Compound; Symmetry; Case; measured; Functional; Remark; Theoretical electronic band gap [eV]
Sn3O4; P21/c; sheet, 1 layer; Sn3O4 (P21/c): band gap 2.61 eV (nanostructure, diffuse reflectance); HSE06+D3; -; 3.7
tetragonal NbPd2(110) surface; I4/mmm; 11.8 Å thin film; -; HSEsol; -; 0.0
tetragonal MgLaZnIn2(100) surface; I-4m2; 6.7 Å thin film; -; DFT-HSE06; -; 0.0
tetragonal CdIn2SiAs4; I-42m; -; -; GW (G0W0@r²SCAN); -; 0.9
Mg2CuAl; -; (0001)-oriented film, thickness ≈ 13 Å, indices referred to the ordered cell, Cd substituted for the outermost Mg; -; DFT-HSE06; -; 0.0
RbLiCl2; Cmcm; (100) surface, 10.2 Å film; -; HSEsol; -; 5.9
monoclinic V5Al2; C2/m; -; -; DFT-HSE06; -; 0.0
rhombohedral YScAl2N4(11-20) surface; R3m; 4.7 Å thin film; -; HISS; -; 2.5
hexagonal V2CrB6(10-10) surface; P6/mmm; 17.8 Å thin film; -; DFT-PBEsol; -; 0.0
MgPd6Ga8; -; (10-11) film, about 12 Å thick (on the ordered crystal's own axes), with Al for the outermost Ga; -; DFT-HSE06; -; 0.0
hexagonal MgNi; P63/mmc; -; -; DFT-HSE06; -; 0.0
hexagonal V4InC2As(11-20) surface; P-6m2; 6.0 Å thin film; -; HISS; -; 0.0
tetragonal SrAcO2I; I4mm; -; -; DD-r²SCANH; -; 5.3
tetragonal YNi4Sb2(100) surface; P42/mnm; 3.7 Å thin film; -; DFT-PBEsol; -; 0.0
monoclinic Sc2Cu2Zn3(100) surface; C2/m; 4.2 Å thin film; -; HSE12s; -; 0.0
Cr2Pt6B; -; (111)-oriented film, thickness ≈ 14 Å, indices referred to the ordered cell, Mo substituted for the outermost Cr; -; HSE12; -; 0.0
tetragonal PbSnSe2(101) surface; P4/nmm; 8.0 Å thin film; -; DFT-HSE06; -; 1.3
cubic RuSn(110) surface; Pm-3m; 4.5 Å thin film; -; r²SCAN+SOC; -; 0.0
tetragonal KMnTe2(100) surface; I-4m2; 8.5 Å thin film; -; PBEsol+DMFT; -; 0.0
orthorhombic BaCaSn(010) surface; Pnma; 7.9 Å thin film; -; HISS; -; 0.4
monoclinic Pd2Ni3; Pm; -; -; DFT-HSE06; -; 0.0
tetragonal SrCaO2(110) surface; P4/mmm; 17.4 Å thin film; -; DFT-HSE06; -; 3.7
Cu2P; -; (111)-oriented film, ~12 Å thick, outermost Cu replaced by Au; -; DFT-HSE06; -; 0.0
monoclinic Tl2ReCl2Br4; C2/m; -; -; r²SCAN+rVV10; not the ground state; 1.3